{"formula": "AgCu3Ni2Sn2", "sg": "No. 38", "case": "-1.5% biaxial strain in the (010) plane", "xc": "LDA", "density of states within about 0.2 eV of the Fermi level [states/eV per atom]": 0.458}
{"formula": "rhodium metal (Rh)", "xc": "GFN1-xTB (tight binding)", "shear modulus (Hill average) [GPa]": 85.83, "Young's modulus (Hill average) [GPa]": 224.3, "elastic constant C11 [GPa]": 298.1, "elastic constant C12 [GPa]": 141.2, "elastic constant C44 [GPa]": 91.15, "Poisson's ratio (Hill average)": 0.307, "observed": "shear modulus = 147.1 GPa (fcc), Young's modulus = 379.06 GPa (fcc), C11 = 413 GPa (single crystal), C12 = 194 GPa (single crystal), C44 = 184.1 GPa (single crystal, 300 K), Poisson's ratio = 0.26 (polycrystal, 295 K)"}
{"formula": "PtAl", "sg": "No. 123", "xc": "MACE-MPA-0 (machine-learned potential)", "volume [Å³ per atom]": 14.7}
{"formula": "MoReS4", "case": "ultrathin sheet", "xc": "PW91", "density of states within about 0.2 eV of the Fermi level [states/eV per atom]": 0.551}
{"formula": "cubic silver tantalate", "case": "+4.5% biaxial strain in the (001) plane", "xc": "PBE", "computed band gap [eV]": 1.49}
{"formula": "InGaNb2S4Se4", "case": "ultrathin sheet", "xc": "r2SCAN", "remark": "doubtful", "ionization potential [eV]": 5.75}
{"formula": "PbGeSi2O8", "sg": "No. 156", "xc": "PET-OMat-S (machine-learned potential)", "lowest optical phonon at the zone centre (negative if imaginary) [cm⁻¹]": -183.3}
{"formula": "paraelectric SBT", "sg": "No. 139", "case": "-2% biaxial strain in the (001) plane", "xc": "PET-OMAD-S (machine-learned potential)", "energy relative to the unstrained cell [meV/atom]": 12.03, "mean in-plane stress, positive in tension [GPa]": -7.429}
{"formula": "neodymium cuprate (Nd2CuO4)", "sg": "No. 139", "xc": "LDA", "density of states within about 0.2 eV of the Fermi level [states/eV per atom]": 2.704, "spin polarisation near the Fermi level [%]": 97.30, "largest spin moment on one atom [μB]": 2.840, "observed": "ordered moment = 1.3 μB (for Nd, 0.4 K, neutron diffraction)"}
{"formula": "Mg3HgS2Se2", "sg": "No. 25", "xc": "PBE", "mean electron effective mass [electron masses]": 0.20}
{"formula": "Ba2ZrTiO6", "sg": "No. 225", "xc": "PBE", "remark": "doubtful: it includes the strain energy of another functional's geometry", "formation energy [eV per atom]": -3.17}
{"formula": "AgCu5Sn2", "sg": "No. 6", "case": "+2% biaxial strain in the (010) plane", "xc": "optB88-vdW", "density of states within about 0.2 eV of the Fermi level [states/eV per atom]": 0.277}